Simulation summary

DFT (PBEsol) predicts that CdGaSiN₃ in Cc, #9 (with the lattice vectors of ZnGaSiN₃) has a median of the optical transition energies of 8.193 eV.
PBEsol+DMFT predicts that CsMnBr₃ in P6₃/mmc, #194 (biaxially strained by +1% in the (0001) plane) (remark: not the ground state) has a maximum long-time d-shell magnetic moment in the paramagnetic phase of 4.846 μ_B and a largest instantaneous d-shell magnetic moment of 4.862 μ_B.
When CdTe (F-43m) is measured, the Debye temperature is 158 K (from elastic constants, from measured elastic constants). When CdTe (zincblende, F-43m) is measured, the Poisson's ratio is 0.41, the longitudinal speed of sound is 3.4 km/s (300 K) and the transverse speed of sound is 1.7 km/s (300 K). HSE06 hybrid DFT predicts that CdTe in R3m, #160 has a single-crystal elastic constant C33 of 68.25 GPa, a single-crystal elastic constant C44 of 12.45 GPa, a Hill-averaged Poisson ratio of 0.336, a polycrystalline longitudinal sound velocity of 3.231 km s⁻¹, an aggregate shear-wave velocity VS of 1.607 km s⁻¹ and a θD from elastic constants of 163.6 K.
DD-RSH-CAM gives BaNbSbO₆ in P312, #149 a strong-absorption edge at α = 10 × 10⁴ cm⁻¹ of 6.655 eV, a reflectivity at 589 nm of 8.513 %, a refractive index at a wavelength of 589 nm of 1.824, a 589 nm extinction coefficient of 0.000, a refractive index at a wavelength of 193 nm of 2.338 and a 193 nm extinction coefficient of 0.048.
DFT (PBEsol) gives Pt₂Co₃Rh in Pmm2, #25 (remark: doubtful: two programs disagree under PBEsol) a DOS within ~0.2 eV of EF of 1.254 states/eV per atom and a spin polarisation of the electronic states near the Fermi level of -32.85 %.
DFT (PBEsol) predicts that A15 Ta₃Au (biaxially strained by -3% in the (111) plane) has a DOS within ~0.2 eV of EF of 1.269 states/eV per atom, a strain energy per atom of 21.17 meV per atom and an average in-plane stress (tensile positive) of -7.364 GPa.
mBEEF gives TiMo₃Se₂Te₆ in P3m1, #156 a DOS within ~0.4 eV of EF of 0.249 states/eV per atom.
HSE06 hybrid DFT predicts that a nanosheet of WMoO₆ has a calculated minimum direct band gap of 3.831 eV and a hole effective mass (harmonic mean over directions) of 1.117 m_e.
DFT (PBEsol) gives LaY₂O₄ in Cmcm, #63 (biaxially strained by -0.75% in the (001) plane) a calculated band gap of 0.00 eV.
r2SCAN meta-GGA predicts that UBiTe in P4/nmm, #129 (biaxially strained by +2% in the (001) plane) has a V/N of 32.1 A^3/atom.
EAM (force field) predicts that Fe₃Cu₂ in P-3m1, #164 has a Voigt–Reuss–Hill shear modulus of 18.60 GPa, a Young's modulus E in the Hill approximation of 53.31 GPa, a single-crystal elastic constant C11 of 170.2 GPa, a single-crystal elastic constant C12 of 125.7 GPa, a single-crystal elastic constant C13 of 93.26 GPa and a single-crystal elastic constant C33 of 235.1 GPa.
GLLB-SC predicts that NaNCO in Cmcm, #63 (at p = 8 GPa) (remark: doubtful) has a hole effective mass (harmonic mean over directions) of 2.903 m_e.
As measured, TaNi3 (Pmmn) has a volume of 12.22 Å³/atom (diffraction). r2SCAN meta-GGA gives monoclinic TaNi₃ a V/N of 12.0 A^3/atom.
r2SCAN meta-GGA predicts that NbSi3C2Ge2 in P-4m2 has a density of 4.915 g cm⁻³, a mean NN distance of 2.112 Å, a lattice constant a of 3.060 Å, a cell parameter along the c axis of 12.50 Å and a Nb-site bond length averaged over the 4 nearest neighbours of 2.677 Å.
HSE06 hybrid DFT predicts that SrBiO₃ in P2₁/c, #14 (biaxially strained by +1.5% in the (010) plane) has a calculated band gap of 1.22 eV.
rev-vdW-DF2 gives AsFBr₂ in Cm, #8 a formation energy of -1.15 eV atom⁻¹.
In the lab, SnO2 (rutile, P42/mnm) shows an electron mass of 0.24 m_e. DFT (PBEsol) predicts that SnO₂ in Ama2, #40 has an electron band mass of 0.50 m_e.
MS-B86bl predicts that Nb2Ti3V4 in P-3m1 (+1% biaxial strain in the (0001) plane) has a DOS within ~0.2 eV of EF of 1.171 states/eV per atom.
HSE06 hybrid DFT gives WMo₅N₃ in P3m1, #156 (biaxially strained by +2% in the (0001) plane) a V/N of 12.0 A^3/atom.
r2SCAN meta-GGA predicts that HfCr₃Al₂C₂ in P3m1, #156 has a DOS within ~0.2 eV of EF of 0.577 states/eV per atom, a Voigt–Reuss–Hill shear modulus of 130.0 GPa, a Young's modulus E in the Hill approximation of 314.4 GPa, a single-crystal elastic constant C11 of 346.2 GPa, a single-crystal elastic constant C12 of 83.00 GPa and a single-crystal elastic constant C13 of 110.9 GPa.
r2SCAN meta-GGA predicts that In₃GaAs₃P in P4/mmm, #123 has a DOS within ~0.2 eV of EF of 0.522 states/eV per atom.
DFT (PBEsol) gives half-Heusler UPtSn a single-crystal elastic constant C12 of 92.93 GPa, a single-crystal elastic constant C44 of 34.31 GPa, a maximum local spin moment of 1.829 μ_B, a Hill-averaged Poisson ratio of 0.357, a polycrystalline longitudinal sound velocity of 3.735 km s⁻¹ and an aggregate shear-wave velocity VS of 1.763 km s⁻¹.
DFT-LDA gives Mo₃WTe₈ in Imm2, #44 (uniaxial [100] strain of -2.4%) a V/N of 24.1 A^3/atom.
PET-OMat-S (machine-learned potential) gives Sc₄SiS₄ in Cc, #9 a V/N of 19.6 A^3/atom.
PET-OMat-S (machine-learned potential) gives TiMo₄In in F-43m, #216 a bulk elastic modulus of 177 GPa.
r2SCAN meta-GGA predicts that Ni₃Ga in I4/mmm, #139 (uniaxial [110] strain of +1.5%) has a V/N of 11.1 A^3/atom.
vdW-DF-cx gives HgPbS₂ in P-4m2, #115 (remark: doubtful) a hole effective mass (harmonic mean over directions) of 1.001 m_e.
r2SCAN meta-GGA predicts that Ga₂SeTe₂ in Imm2, #44 (uniaxial [100] strain of +0.75%) (remark: doubtful) has an electron band mass of 0.16 m_e.
SCAN0 gives NaBaHgBi in F-43m, #216 (biaxially strained by +1.5% in the (111) plane) a calculated band gap of 1.71 eV.
r2SCAN meta-GGA gives Co₃Pd in P-6m2, #187 (with the lattice vectors of Co₃Ni) a DOS within ~0.2 eV of EF of 0.729 states/eV per atom, an avg. Fermi velocity vF of 3.803 10⁵ m/s, a spin polarisation of the electronic states near the Fermi level of -64.05 % and a maximum local spin moment of 1.887 μ_B.
HSE12s predicts that SrMgAg₂In₂ in P-3m1, #164 (remark: without LO-TO splitting) has a top zone-centre optical mode of 177 cm⁻¹.
r2SCAN meta-GGA predicts that Mg2ScAg in I4/mmm has a DOS within ~0.2 eV of EF of 0.496 states/eV per atom.